DFT results

crystal & symmetry & system & functional & remark & result & experiment \\
\hline
CdS2Zn & No. 156 & uniaxial strain ∥ [11-20]: +2% & DFT (PBEsol) & - & hole mass (harmonic mean over directions) 0.363 m_e & - \\
Co2Ni4Pd & No. 166 & - & DFT (PBE) & doubtful & density of states within about 0.2 eV of the Fermi level 1.372 states/eV per atom & - \\
Si2CO6 & C2 & +1% uniaxial strain along [010] & HSE06@PBE & - & calculated band gap 8.03 eV & - \\
Pb4SSe3 & Pmm2 & - & vdW-DF-C09 & doubtful & volume 28.4 Å³ per atom & - \\
CaMgTe2 & P3m1 & +2.4% biaxial strain in the (0001) plane & DFT (PBEsol) & - & lowest optical phonon at the zone centre (negative if imaginary) 32.34 cm⁻¹; mean electronic relative permittivity 5.029; long-wavelength refractive index (mean over directions) 2.243; birefringence (extraordinary less ordinary index) 0.007 & - \\
Na2SiO3 & Cmc21 & +2.4% biaxial strain in the (010) plane, other dimensions held & PBEsol+D3 & - & energy relative to the unstrained cell 6.637 meV/atom; mean in-plane stress, positive in tension 3.307 GPa & - \\
yttrium scandate & No. 194 & - & DFT (PBE) & - & lattice constant a 3.582 Å; lattice constant c 12.39 Å; density 4.388 g/cm³; mean distance to the nearest neighbour 2.119 Å; shortest distance from O to its first shell of neighbours 2.068 Å; longest distance from O to its first shell of neighbours 2.306 Å & YScO3 (perovskite, Pnma): density = 4.931 g/cm³ (from unit-cell volume) \\
manganese selenate & No. 63 & - & LDA+U & doubtful: it includes the strain energy of another functional's geometry & energy relative to the Pnma structure -4.65 meV/atom & - \\
Li8O6Pt & No. 148 & external pressure of 2.5 GPa & HSE06@PBE & - & calculated band gap 4.04 eV & - \\
CsCdF2I & Pmmm & +1% biaxial strain in the (001) plane, other dimensions held & PBE0@PBE & - & calculated smallest direct gap 3.952 eV & - \\
RuSi2 & No. 225 & - & AM05 & - & volume 14.8 Å³ per atom & - \\
Ir3Ru4 & No. 156 & uniaxial strain ∥ [11-20]: -0.75% & DFT (PBEsol) & - & volume 13.6 Å³ per atom & - \\
Cd3Hg3Mg2S8 & No. 16 & - & PET-OMAD-S+D3(BJ) (machine-learned potential) & - & bulk modulus 63 GPa & - \\
SiGeO4 & Cmmm & - & DFT (PBEsol) & - & volume 8.8 Å³ per atom & - \\
Hf2Si3C5 & P3m1 & +3% biaxial strain in the (11-20) plane & DFT (PBEsol) & - & lattice constant a 3.318 Å; lattice constant c 13.94 Å; density 6.410 g/cm³; mean distance to the nearest neighbour 1.985 Å; shortest distance from Si to its first shell of neighbours 1.894 Å; longest distance from Si to its first shell of neighbours 2.030 Å & - \\
ClO4Tl & No. 216 & +1.5% biaxial strain parallel to (110) & r2SCAN meta-GGA & - & calculated band gap 5.03 eV & - \\
Ba3O9SrTa2 & No. 164 & -3% biaxial strain parallel to (0001) & DFT-LDA & - & lattice constant a 5.697 Å; lattice constant c 7.841 Å; density 7.576 g/cm³; mean distance to the nearest neighbour 2.145 Å; shortest distance from O to its first shell of neighbours 1.889 Å; longest distance from O to its first shell of neighbours 2.083 Å & unstrained Ba3O9SrTa2 (P-3m1): a = 5.95, c = 7.47 Å (powder) \\
Bi2GeS2Te2 & No. 119 & external pressure of 4 GPa & DFT (PBEsol) & - & volume 27.1 Å³ per atom & - \\
LaO2STi & No. 123 & - & LAK & - & density of states within about 0.2 eV of the Fermi level 0.364 states/eV per atom & - \\
CdSSeZn & No. 156 & -1.5% biaxial strain parallel to (0001) & DFT-LDA & - & volume 22.0 Å³ per atom & - \\
CdHgS2 & No. 8 & uniaxial strain ∥ [100]: -1% & DFT (PBEsol) & - & volume 25.1 Å³ per atom & - \\
dicobalt phosphide & No. 225 & +2.25% biaxial strain parallel to (001) & r2SCAN meta-GGA & - & calculated band gap 0.00 eV & - \\
PdNi3Ge2Si2 & Pm & -0.5% biaxial strain in the (001) plane & DFT (PBEsol) & - & longest distance from Si to its first shell of neighbours 2.717 Å; strain normal to the (001) plane 0.493 % & - \\
Al2AsN & No. 123 & uniaxial strain ∥ [100]: -1.5% & DFT-LDA & - & lattice constant c 4.710 Å; density 4.480 g/cm³; mean distance to the nearest neighbour 2.355 Å; shortest distance from N to its first shell of neighbours 2.355 Å; longest distance from N to its first shell of neighbours 2.372 Å; mean transverse strain 0.436 % & - \\
SnZnO2 & Aem2 & - & rev-vdW-DF2 & - & formation energy -1.37 eV per atom & - \\
Sr2Eu2Zn3Si5 & P-6m2 & - & PBE+U & - & formation energy -0.42 eV per atom & - \\
zincblende gallium phosphide & No. 216 & uniaxial strain ∥ [110]: -1% & GFN1-xTB (tight binding) & without LO-TO splitting & highest zone-center phonon 306 cm⁻¹ & unstrained GaP (F-43m): highest zone-centre phonon = 364.8 cm⁻¹ (far-infrared ellipsometry) \\
Cd7S2Se5 & No. 160 & - & PBE+D3(BJ) & - & calculated band gap 0.48 eV & - \\
Er6Fe16Si7 & No. 225 & - & DFT (PBE) & - & formation energy -0.42 eV per atom & - \\
C8Si7Sn & No. 156 & - & SevenNet-l3i5 (machine-learned potential) & - & formation energy -0.06 eV per atom & - \\
In2TeSe & P63mc & - & rSCAN & doubtful: it includes the strain energy of another functional's geometry & formation energy -0.55 eV per atom & - \\
Ca2O6SnTa & No. 123 & - & MACE-MPA-0 (machine-learned potential) & - & formation energy -2.58 eV per atom & - \\